Calculated properties

BLYP run on β-lithium aluminide [Fd-3m, cubic] finished: cell parameter a = 6.419 Å; vs measured: a = 6.367 Å (NaTl type, 300 K)
r2SCAN run on alpha-magnesium dihydride [P4_2/mnm, tetragonal] finished: cell parameter a = 4.478 Å, cell length c = 2.990 Å; vs measured: a = 4.517, c = 3.021 Å (rutile, 298 K)
AM05 run on ThS [Fm-3m] finished: cell parameter a = 5.651 Å; vs measured: a = 5.68 Å (rock-salt)
PBE+D3 run on CaTe2O5 [P2_1/c, monoclinic] finished: cell parameter a = 9.418 Å, unit cell dimension b = 5.688 Å, cell length c = 11.107 Å, β = 115.28 deg
BLYP run on LiSrBO3 [P21/c] finished: cell parameter a = 6.771 Å, unit cell dimension b = 6.704 Å, cell length c = 7.986 Å, β = 124.23 deg; vs measured: a = 6.476, b = 6.684 Å (diffraction, on the paper's own axes)
revPBE+D3 run on Ga2SnGeS6 [Fdd2, orthorhombic] (remark: D3 may have made this false; it relaxed far from the starting structure) finished: cell parameter a = 7.163 Å, unit cell dimension b = 44.973 Å, cell length c = 11.434 Å; vs measured: a = 7.229, b = 45.366, c = 11.607 Å (298 K, diffraction, on the paper's own axes)
vdW-DF-cx run on dithallium trioxide (Tl2O3) [Ia-3, cubic] finished: cell parameter a = 10.635 Å; vs measured: a = 10.543 Å (avicennite, diffraction)
vdW-DF3-opt2 run on chalcopyrite CuAlSe2 [I-42d] finished: cell parameter a = 5.611 Å, cell length c = 11.084 Å; vs measured: a = 5.604, c = 10.977 Å (chalcopyrite)
revTPSS run on FeB-type MnB [Pnma] finished: cell parameter a = 5.398 Å, unit cell dimension b = 2.961 Å, cell length c = 4.081 Å; vs measured: a = 5.563, b = 2.977, c = 4.147 Å (300 K, diffraction, on the paper's own axes)
rev-vdW-DF2 run on K3CdB5O10 [P2_1/c, monoclinic] finished: cell parameter a = 7.526 Å, unit cell dimension b = 19.012 Å, cell length c = 8.376 Å, β = 119.74 deg
revPBE+D3 run on K2CuGa3Se6 (potassium copper gallium selenide) [C2/c, monoclinic] finished: cell parameter a = 10.935 Å, unit cell dimension b = 10.954 Å, cell length c = 20.780 Å, β = 97.63 deg
r2SCAN run on Ti5Ge3 (titanium germanide) [P6_3/mcm, hexagonal] finished: cell parameter a = 7.566 Å, cell length c = 5.207 Å; vs measured: a = 7.556, c = 5.223 Å (polycrystal, powder XRD)